First-principles data

1. chalcopyrite CuTlSe2: r2SCAN+rVV10 energy of formation -0.28 eV per atom [experiment: formation enthalpy -0.2537 eV/atom (298 K, EMF with Cu4RbCl3I2 solid electrolyte)]
2. Ba4Fe4O9F2 [P2]: DFT-r2SCAN energy of formation -2.51 eV per atom
3. Ca-Ni-Zn compound Ca2Ni5Zn5 [No. 65]: DFT-r2SCAN calculated band gap 0.00 eV
4. Li4TiO4 (lithium orthotitanate) [No. 63]: DFT-HSE06 calculated least direct gap 6.62 eV, density 2.62 g/cm³, energy above competing phases -13 meV/atom
5. tantalum rhenium silicide (TaRe2Si) [No. 225]: DFT-r2SCAN calculated band gap 0.00 eV
6. h-samarium manganite: DFT-HSE06 density 6.44 g/cm³
7. strontium iron selenide (Sr4FeSe5) [No. 12]: DFT-r2SCAN volume 29.1 Å³ per atom
8. PbI2 (lead iodide) [No. 227]: r2SCAN+rVV10 energy of formation -0.73 eV per atom [experiment: PbI2 (P-3m1): formation enthalpy -42 kcal/mol (298 K)]
9. NaBaVO4 (sodium barium orthovanadate) [No. 63]: DFT-r2SCAN energy of formation -2.79 eV per atom
10. KCrO2 [R-3m]: DFT-HSE06 energy of formation -2.02 eV per atom
11. YH3 [P63cm]: DFT-r2SCAN volume 9.6 Å³ per atom [experiment: YH3 (P-3c1): volume 9.57 Å³/atom (diffraction)]
12. rubidium manganese ruthenium oxide (RbMn2RuO6) [No. 12]: DFT-r2SCAN (remark: the magnetic order is undecided) net moment 0.00 μB per atom
13. silver cadmium iodide (AgCdI3) [No. 9]: DFT (LDA) calculated least direct gap 1.57 eV
14. cobalt iron sulfide (CoFe2S4) [No. 50]: DFT-r2SCAN calculated band gap 0.30 eV
15. Au-Mn-Ga compound Au2MnGa [No. 123]: DFT-r2SCAN energy of formation -0.20 eV per atom
16. As2PoTe2 [No. 12]: r2SCAN+rVV10 density 6.85 g/cm³, cohesive energy 2.69 eV/atom